Simulation summary

At the GW (G0W0 from PBEsol) level, GeSnC2 (space group P-6m2) shows a theoretical smallest direct gap of 1.884 eV.
At the GGA-PBE level, AlGaIn2O6 (space group Cm) (-0.75% biaxial strain in the (001) plane) (remark: doubtful) shows a hole mass (harmonic mean over directions) of 3.399 m_e.
At the GGA-PBE level, O6Si2Ti (space group C222) (at 12 GPa) shows a lattice constant a of 5.026 Å, a lattice constant b of 8.941 Å, a lattice constant c of 5.812 Å, a density of 2.543 g/cm³, a mean distance to the nearest neighbour of 1.625 Å and a shortest distance from O to its first shell of neighbours of 1.599 Å.
At the GGA-PBE level, Cd3S4Zn (space group P3m1) shows a volume of 24.8 Å³/atom.
According to GGA-PBEsol, indium (space group I4/mmm) has a volume of 25.6 Å³/atom. In the lab, it shows a volume of 26.02 Å³/atom (diffraction).
According to GGA-PBE, magnesium oxide (space group Fm-3m) (+1% biaxial strain in the (001) plane) has a mean electron effective mass of 0.33 m_e.
According to SevenNet-0 (machine-learned potential), NaSb2Se4Tl (space group C2/m) (+2% uniaxial strain along [001]) (remark: without LO-TO splitting) has a highest zone-center phonon frequency of 166 cm-1.
At the PET-OMat-S (machine-learned potential) level, Fe3HgNi4 (space group Pmmm) (+1.6% biaxial strain in the (001) plane) shows an energy relative to the unstrained cell of 3.138 meV/atom and a mean in-plane stress, positive in tension of 2.457 GPa.
According to PBE+U, CoAl2O4 (space group Fd-3m) has a lattice constant a of 8.179 Å. In experiments on it, a = 8.095 Å (spinel).
According to r²SCAN, KAlTi2O6 (space group Pmm2) (remark: doubtful) has a hole mass (harmonic mean over directions) of 2.696 m_e.
According to GGA-PBEsol, ZrSiO4 (space group F-43m) (at 1.5 GPa) has a volume of 23.1 Å³/atom. When ZrSiO4 (I41/amd) at ambient pressure is measured, the volume is 10.95 Å³/atom (diffraction).
According to GGA-PBEsol, AlAsN3Sb3 (space group P3m1) has a density of 5.980 g/cm³, a mean distance to the nearest neighbour of 2.215 Å, a lattice constant a of 3.185 Å, a lattice constant c of 16.09 Å and a mean distance from the Sb site to its first shell of neighbours of 2.312 Å.
According to DFT-LDA, AlBN4Sc2 (space group Pm) (remark: doubtful: the gap is so narrow that the bands may be inverted) has a mean electron effective mass of 0.62 m_e.
At the GGA-PBEsol level, IrPt (space group Pm-3m) shows a density of 21.64 g/cm³, a mean distance to the nearest neighbour of 2.682 Å, a lattice constant a of 3.097 Å and a mean distance from the Ir site to its 8 nearest neighbours of 2.682 Å.
According to GGA-PBEsol, Hf3N5Zr2 (space group R-3m) (+2% uniaxial strain along [1-100]) has a volume of 11.6 Å³/atom.
According to GGA-PBEsol, Ni3PtSi4 (space group Pm) (-1.5% biaxial strain in the (001) plane) has a volume of 12.4 Å³/atom.
According to PET-OMat-S (machine-learned potential), AgBa3N (space group P63/mmc) (remark: without LO-TO splitting) has a highest zone-center phonon frequency of 409 cm-1.
According to AM05, MgCd2Se3 (space group P63mc) has a volume of 28.4 Å³/atom.
According to r²SCAN, FePtPd (space group P3m1) (remark: not the ground state) has a net magnetic moment of 1.27 μB/atom.
According to GGA-PBE, K2CuAsCl6 (space group Fm-3m) (on the lattice of K2CuSbCl6) has a theoretical band gap of 0.51 eV.
According to HSE, 1T-HfSe2 (space group P-3m1) has a theoretical smallest direct gap of 2.147 eV. As measured, it has a smallest direct gap of 2.02 eV (1T, reflectivity).
At the GGA-PBEsol level, BaCaO6Ti2 (space group P4/mmm) (+1.5% biaxial strain in the (001) plane) shows a theoretical band gap of 1.77 eV.
According to HSE06@PBE, AgI2Tl (space group I4/mcm) (-0.5% biaxial strain in the (001) plane) has a theoretical smallest direct gap of 1.847 eV.
According to DFT-LDA, CHfNW (space group P3m1) has a volume of 10.8 Å³/atom.
At the HSE06@PBE level, a two-dimensional crystal of gallium telluride shows an electron affinity of 3.48 eV.
According to GGA-PBEsol, MoCoSi4 (space group R-3m) (at 10 GPa) has a volume of 13.3 Å³/atom.
According to PBE0, Al2AsP (space group Cm) has a theoretical band gap of 2.83 eV.
At the GGA-PBE level, PbSiTi2 (space group P-6m2) shows a density of states within about 0.2 eV of the Fermi level of 0.592 states/eV per atom.
According to RPBE, B2BaS4 (space group Cc) (+2.4% biaxial strain in the (100) plane) has a hole mass (harmonic mean over directions) of 1.998 m_e.
According to PET-OMat-S (machine-learned potential), BiTe3 (space group R3m) has a volume of 33.2 Å³/atom.
At the PET-OMAD-S (machine-learned potential) level, t-hafnia (-1.5% uniaxial strain along [001]) shows a volume of 10.7 Å³/atom. Experiment gives unstrained HfO2 (P21/c) a volume of 11.53 Å³/atom (diffraction).
At the GW (G0W0 from PBE) level, KNaO (space group F-43m) (at 10 GPa) shows a theoretical smallest direct gap of 4.463 eV.